rVV10 run on monoclinic ordered Mg₁.₅Zn₀.₅SnO₃ [Pm, no. 6] finished: hole mass (harmonic mean over directions) = 1.691 m_e, shear modulus (Hill average) = 43.57 GPa, Young's modulus (Hill average) = 114.0 GPa, Poisson's ratio (Hill average) = 0.308, longitudinal speed of sound in a polycrystal = 5.660 km/s
PET-OMAD-S (machine-learned potential) run on tetragonal ordered PbS₀.₄Se₀.₆ [I4/mmm, no. 139], -1.5% biaxial strain parallel to (001) finished: energy relative to the unstrained cell = 5.590 meV/atom, mean in-plane stress, positive in tension = -2.280 GPa
DFT (r2SCAN) run on ZnPb5Se6 [C2/m], on the lattice of CdPb5Se6 finished: lowest optical phonon at the zone centre (negative if imaginary) = -78.34 cm⁻¹
hybrid DFT (HSE06) run on YTiGe [P4/nmm] finished: volume = 20.9 Å³/atom; vs observed: volume = 20.85 Å³/atom (diffraction)
r2SCAN+D4 run on MgHg4STe4 [I-4m2], -0.75% biaxial strain in the (001) plane finished: energy relative to the unstrained cell = 0.441 meV/atom, mean in-plane stress, positive in tension = -0.290 GPa
hybrid DFT (HSE06) run on rhombohedral intermetallic Pt₃Au₂ [R-3m, no. 166], +3% [11-20]/[0001] shear strain finished: density of states within about 0.2 eV of the Fermi level = 0.698 states/eV per atom, energy relative to the unstrained cell = 1.101 meV/atom, shear stress = 0.754 GPa
DFT (PBEsol) run on rhombohedral InSbO₃ [R3m, no. 160] finished: bulk modulus = 80 GPa
DFT (PBEsol) run on SrMn2Bi2 [P-3m1] (remark: not the ground state) finished: transverse speed of sound in a polycrystal = 1.234 km/s, elastic Debye temperature = 134.8 K